Q: What does PET-MAD-S 1.6 (machine-learned potential) give for wurtzite InSb (P63mc) (remark: without LO-TO splitting)?
A: The top zone-centre optical mode is 176 cm⁻¹.
When InSb (F-43m) is measured, the highest zone-centre phonon is 179.5 cm⁻¹ (300 K, THz-TDS and far-FTIR reflectivity).

Task: estimate the PBEsol result for ordered In0.125Al0.875N (P3m1) (-1% biaxial strain in the (10-10) plane).
Answer: calculated E_gap 1.43 eV

Task: estimate the LDA result for Ni3In4 (I4/mmm).
Answer: calculated E_gap 0.00 eV

Task: estimate the r2SCAN result for a 2D sheet of ZrPtS2Se2 (+0.75% biaxial strain in its plane).
Answer: mean nearest-neighbour distance 2.473 Å, vertical height h between the lowest and highest atoms 3.153 Å, smallest first-neighbour distance of zirconium 2.464 Å and longest Zr–X distance (X = first-shell neighbor) 2.839 Å

Q: What does RPBE give for BaPbZr2O6 (Pmm2) (remark: doubtful: it includes the strain energy of another functional's geometry)?
A: The formation energy from the elements is -2.70 eV atom⁻¹.

Task: estimate the PBE+U result for Pb4AlV3O13 (R3m).
Answer: volume 12.7 Å³/atom

Task: estimate the optB88-vdW result for Sr2HfZrO6 (Pmm2) (at 6 GPa) (remark: doubtful).
Answer: average electron effective mass 0.50 m_0

Q: What does PET-OMat-S (machine-learned potential) give for NbMnB (P-62m)?
A: The formation energy from the elements is -0.57 eV atom⁻¹.

Q: What does PET-MAD-S 1.6 (machine-learned potential) give for Hf2CS2 (I4/mmm) (remark: doubtful: it includes the strain energy of another functional's geometry)?
A: The formation energy from the elements is -1.02 eV atom⁻¹.

Task: estimate the PBEsol result for WSTe (P-6m2) (remark: doubtful: it includes the strain energy of another functional's geometry).
Answer: formation energy from the elements -0.44 eV atom⁻¹

Q: What does PBEsol give for Ga5AlAs6 (Cm) (-0.8% uniaxial strain along [001])?
A: The directionally averaged hole effective mass (harmonic mean) is 0.088 m_0, the energy relative to the unstrained structure is 0.516 meV/atom and the applied uniaxial stress (σ > 0 for tension) is -0.876 GPa.

Task: estimate the PBEsol result for LiMgAgSn (F-43m).
Answer: DOS within ~0.2 eV of E_F 0.190 states/eV per atom, average v_F 8.924 10⁵ m/s, G_H 19.54 GPa, E_Hill 52.81 GPa, C11 64.67 GPa and C12 56.28 GPa

Task: estimate the r2SCAN result for GaSnN2 (R-3m) (at 7.5 GPa).
Answer: DOS within ~0.2 eV of E_F 0.212 states/eV per atom and average v_F 8.699 10⁵ m/s

Q: What does EAM (force field) give for CoCu (Cmmm) (remark: without LO-TO splitting)?
A: The top zone-centre optical mode is 286 cm⁻¹.

Task: estimate the PBEsol result for ordered Hf0.25Ti0.75Si (Pmmm).
Answer: formation energy from the elements -0.58 eV atom⁻¹

Task: estimate the r²SCAN+D3(BJ)-ATM result for Ge2SiN4 (Cc) (-3% uniaxial strain along [010]).
Answer: average electron effective mass 0.32 m_0